TaTiSe4 in C2/m by r²SCAN+rVV10 → energy of formation -1.12 eV/atom
gamma''-Ni3Nb by PET-OMat-S (machine-learned potential) → energy of formation -0.27 eV/atom; vs lab value: Ni3Nb (Pmmn): formation enthalpy -130 kJ/mol (give or take 0.049, by calorimetry)
PtCoMnV in Pmmm by DFT-LDA → energy of formation -0.33 eV/atom
MoCsSO6 in P312 by SOGGA (remark: doubtful) → energy of formation -1.55 eV/atom
ZnMgGeO4 in Cm by WC (remark: doubtful: it includes the strain energy of another functional's geometry) → energy of formation -1.89 eV/atom
SnCuS3 in R-3 by r²SCAN+rVV10 (remark: doubtful: it includes the strain energy of another functional's geometry) → energy of formation -0.35 eV/atom
NiPtCoFe in Pmmm by MACE-MPA-0 (machine-learned potential) → energy of formation -0.14 eV/atom
Na4KI5 in Immm by LAK (remark: doubtful: it includes the strain energy of another functional's geometry) → energy of formation -1.63 eV/atom